Computed values

compound, symmetry, case, theory, V/N [Å³/atom], experiment
Al2 As1 Ga1 P2, I-4m2, -, GFN1-xTB (tight binding), 21.8, -
B1 Mo1, I4_1/amd, -, MACE-MPA-0 (machine-learned potential), 10.4, volume 10.23 Å³/atom (diffraction)
AlBNAs, R3m, -, MS2, 12.3, -
Al1 B2 Ga1 P4, Amm2, -, r2SCAN, 15.8, -
Mo1 Ta1, Fd-3m, -, PBEsol, 16.3, -
Ba1 In1 Pt1 Zn1, R3m, +1.5% [0001] uniaxial strain, PET-OMAD-S (machine-learned potential), 26.0, -
AgGaSe2, P-4m2, -, r2SCAN, 24.8, AgGaSe2 (I-42d): volume 24.26 Å³/atom (diffraction)
Mo3 V6 W2 Zn1, Immm, -, HSE03, 14.1, -